orthorhombic BaGd$_2$NiO$_5$ in Immm
functional: r2SCAN+U+rVV10
enthalpy of formation: -3.07 eV/atom

cubic ordered In$_{0.875}$Ga$_{0.125}$As in F$\bar{4}$3m
functional: r2SCAN+rVV10
enthalpy of formation: -0.36 eV/atom

MgCdSn2P4 in I-4
functional: hybrid DFT (HSE06)
enthalpy of formation: -0.28 eV/atom

orthorhombic Zr$_2$SnO$_5$ in Pmmn
functional: DFT (r2SCAN)
enthalpy of formation: -2.95 eV/atom

orthorhombic La$_2$CoO$_4$
functional: hybrid DFT (HSE06)
enthalpy of formation: -2.91 eV/atom

monoclinic Ga$_7$BSe$_{20}$ in Cm
functional: rev-vdW-DF2
enthalpy of formation: -0.33 eV/atom

MnNi3Ge2 in P21/m
functional: r2SCAN+rVV10
enthalpy of formation: -0.29 eV/atom

orthorhombic Pd$_3$Se$_2$ in Cmcm
functional: DFT (r2SCAN)
enthalpy of formation: -0.25 eV/atom

In3SbSe2 in Immm
functional: DFT (r2SCAN)
enthalpy of formation: -0.44 eV/atom

tetragonal YCo$_2$Si$_2$ in I4/mmm
functional: DFT (r2SCAN)
enthalpy of formation: -0.76 eV/atom

Gd-123 (gadolinium barium copper oxide)
functional: r2SCAN+U
enthalpy of formation: -2.07 eV/atom

Au2Ge in Cmmm
functional: DFT (r2SCAN)
enthalpy of formation: 0.15 eV/atom

BaMg2O3 in Immm, no spin
functional: DFT (r2SCAN)
enthalpy of formation: -2.88 eV/atom

cubic Hg$_2$Ru$_2$O$_7$ in Fd$\bar{3}$m
functional: DFT (r2SCAN)
enthalpy of formation: -0.86 eV/atom

Al4Sb3As in P-43m
functional: HSE06+D3
enthalpy of formation: -0.25 eV/atom

monoclinic Cd$_2$TeBr$_3$ in P2$_1$/c
functional: r2SCAN+D4
enthalpy of formation: -0.83 eV/atom

orthorhombic KCuTiTe$_3$ in Cmcm
functional: r2SCAN+rVV10
enthalpy of formation: -0.79 eV/atom

tetragonal ordered Ga$_{0.75}$Al$_{0.25}$P in I$\bar{4}$2m
functional: DFT (r2SCAN)
enthalpy of formation: -0.58 eV/atom

tetragonal Ag$_2$AlBSe$_4$ in I$\bar{4}$
functional: hybrid DFT (HSE06)
enthalpy of formation: -0.45 eV/atom

HfNbC2 in R3m
functional: DFT (r2SCAN)
enthalpy of formation: -0.62 eV/atom

tetragonal Cs$_2$Rb$_4$O in I4/mmm
functional: DFT (r2SCAN)
enthalpy of formation: -0.45 eV/atom

monoclinic NpSe$_3$ in P2$_1$/m
functional: r2SCAN+rVV10
enthalpy of formation: -1.24 eV/atom

monoclinic Th$_5$Pd$_2$ in C2/c
functional: DFT (r2SCAN)
enthalpy of formation: -0.39 eV/atom

monoclinic BaHg$_{12}$Cd$_{11}$O$_{24}$ in C2/m, no spin
functional: r2SCANh
enthalpy of formation: -0.90 eV/atom

monoclinic BaSr$_2$Sn$_3$O$_9$ in C2
functional: hybrid DFT (HSE06)
enthalpy of formation: -2.26 eV/atom

tetragonal ordered Mg$_{0.5}$Cd$_{0.5}$Te in P$\bar{4}$m2
functional: r2SCANh
enthalpy of formation: -0.86 eV/atom

monoclinic zinc molybdenum oxide in C2/m
functional: hybrid DFT (HSE06)
enthalpy of formation: -1.82 eV/atom
measured: ZnMoO4 (P-1): formation enthalpy = -1139.7 kJ/mol, or -1.9687 eV/atom

MoAlB MAB phase in Cmcm
functional: DFT (r2SCAN)
enthalpy of formation: -0.48 eV/atom
measured: formation enthalpy = -132 kJ/mol (layered orthorhombic MoAlB, ceramic, 298 K, thermal analysis and calorimetry with literature data for MoB and Al)

orthorhombic Ba$_7$CaZn$_{16}$O$_{24}$ in Fmmm
functional: r2SCANh
enthalpy of formation: -2.04 eV/atom

orthorhombic Ba$_2$IrO$_5$ in Pnma
functional: DFT (r2SCAN)
enthalpy of formation: -2.07 eV/atom

tetragonal ErZn$_{12}$ in I4/mmm
functional: DFT (r2SCAN)
enthalpy of formation: -0.21 eV/atom

monoclinic K$_6$Co$_2$O$_7$ in P2$_1$/c
functional: r2SCAN+U
enthalpy of formation: -1.46 eV/atom